DFT results

When La4IrRh3Au2 [Cm] (+2.25% uniaxial strain along [100]) is calculated with r²SCAN+SOC, the density of states within about 0.2 eV of the Fermi level is 0.607 states/eV per atom.
We ran DFT (PBEsol) on CdHg3Zn4S8 [P3m1] and found that its volume is 22.1 Å³/atom.
We ran SevenNet-0 (machine-learned potential) on tetragonal CuFeS2 [No. 82] (uniaxial strain ∥ [001]: +3%) and found that its volume is 18.1 Å³/atom. Measurements on unstrained CuFeS2 (I-42d) find a volume of 18.22 Å³/atom (diffraction).
When rhombohedral Zn3Al4Ga [No. 166] ([1-100], [11-20] shear strain component = +1.2%) is calculated with vdW-DF3-opt2, the density of states within about 0.2 eV of the Fermi level is 0.344 states/eV per atom.
When hexagonal Cu2Ge [No. 189] is calculated with DFT-LDA, the energy of formation is 0.15 eV/atom.
We ran r2SCAN meta-GGA on hexagonal TiCu2Al [No. 194] ((0001) in-plane biaxial strain of +1.5%) and found that its lattice constant a is 4.170 Å, its lattice constant c is 7.542 Å, its density is 5.907 g/cm³, its mean distance to the nearest neighbour is 2.482 Å, its shortest distance from Al to its first shell of neighbours is 2.498 Å and its longest distance from Al to its first shell of neighbours is 2.498 Å.
We ran HSEsol on monoclinic Si2HCl5 [No. 14] (pressurized to 1.5 GPa) and found that its calculated band gap is 5.77 eV.
We ran HISS on rhombohedral Cr2InC [No. 160] and found that its volume is 11.9 Å³/atom.
We ran SevenNet-l3i5 (machine-learned potential) on orthorhombic Ru2Ni3Ag3 [No. 25] (remark: without LO-TO splitting) and found that its top optical phonon is 225 cm-1.
We ran BLYP on TaCo2Al5 [I4/mmm] (remark: doubtful: it includes the strain energy of another functional's geometry) and found that its energy of formation is -0.42 eV/atom.
We ran DD-RSH-CAM on trigonal ZrMo2S8 [No. 164] and found that its calculated smallest direct gap is 1.071 eV.
When triclinic C6H16O4P2 [No. 2] is calculated with HSE06+D3, the calculated smallest direct gap is 5.470 eV.
We ran PET-OMat-S (machine-learned potential) on orthorhombic Fe3PtMn4 [No. 47] and found that its bulk modulus is 65 GPa.
When tetragonal Hf2GeSi2 [No. 127] is calculated with DFT (PBEsol), the volume is 16.9 Å³/atom.
When triclinic C14H4O12 [No. 2] is calculated with evGW@r²SCAN, the calculated band gap is 5.20 eV.
We ran r2SCAN meta-GGA on rhombohedral AgTi4 [No. 166] and found that its density of states within about 0.2 eV of the Fermi level is 1.227 states/eV per atom.